Computed values

Formula; Space group; System; Functional; Remark; Result; measured
Cs2AuAs; Cmcm; +0.75% biaxial strain in the (001) plane; PBEsol; -; "E_strained − E_unstrained 0.443 meV atom⁻¹; mean in-plane normal stress in the tension-positive convention 0.266 GPa"; -
SrZrP2O8; P-3; -; HISS+SOC; -; "c13 29.17 GPa; c33 90.32 GPa; c44 48.05 GPa; Poisson's ratio (Voigt–Reuss–Hill average) 0.258; longitudinal wave velocity of the polycrystalline aggregate 6.066 km/s; transverse wave speed cT in a polycrystalline solid 3.467 km/s"; -
monoclinic BeCdHgS3; Cm; -; PBEsol; -; electron band mass 0.15 mₑ; -
trigonal Sn2GeSTe2; P3m1; at 2 GPa; PBEsol; -; minimum optical phonon frequency ω_min at the Γ point (imaginary modes negative) 52.09 cm-1; -
Cu2MgSiO4; C2/m; -; r2SCAN; -; "calculated density 4.993 g/cm³; average nearest-neighbor distance 1.831 Å; unit cell dimension a 11.32 Å; b 2.830 Å; unit cell dimension c 5.099 Å; β (conventional cell) 97.73 °"; -
tetragonal NbRhIr2; P4/mmm; -; SevenNet-l3i5 (machine-learned potential); without LO-TO splitting; highest optical phonon frequency at Γ 192 cm-1; -
cubic VRh3; Pm-3m; -; AM05; -; mean atomic volume 13 Å3/atom; volume = 13.66 Å³/atom (diffraction)
orthorhombic BaSrCaFeO5; Imm2; -; optB86b-vdW+U; -; magnetic moment per atom 0.4 μB/atom; -
hexagonal scandium(III) nitride; P-6m2; -; PET-OMat-S (machine-learned potential); -; E_f -1.4 eV/atom; ScN (Fm-3m): formation enthalpy = -284.5 kJ/mol (single crystal, 298 K)
tetragonal NaLiSrSiO4; I-4; (001) plane strained biaxially by -1%; r2SCAN; -; "minimum optical phonon frequency ω_min at the Γ point (imaginary modes negative) 150.5 cm-1; one-third of the trace of the high-frequency dielectric tensor 2.813; isotropically averaged refractive index n(λ → ∞) 1.677; birefringence Δn (ne − no) 0.022"; -
tetragonal Sr2CaAl; P4/mmm; -; OFR2; -; "DOS near EF (about ±0.2 eV) 0.786 states/eV per atom; Fermi velocity averaged over the Fermi surface 3.593 10⁵ m/s"; -
Tl2O2ClI; Pmm2; +2.4% biaxial strain in the (001) plane; rVV10; -; minimum optical phonon frequency ω_min at the Γ point (imaginary modes negative) 26.49 cm-1; -